DFT results

Gd2MgHfO6 in P21/c by r2SCAN => G-modulus 82 GPa, Young's modulus E 211 GPa
tetragonal CaCu4P2 in P42/mnm by r2SCAN => ΔEf -0.5 eV/atom
alpha-NaVO3 by HSE06 => theoretical band gap 4.9 eV; vs expt.: band gap = 3.1 eV (powder, 295 K, diffuse reflectance)
orthorhombic In7AsP6 in Cmc21, H_i center by r2SCAN+rVV10, against HSE06's band edges => EC − ED 0.24 eV, defect acceptor level above the valence band edge 1.03 eV, deepest defect transition level, from the nearer of the VBM and CBM 0.24 eV, formation energy of H_i⁺ at the VBM 1.00 eV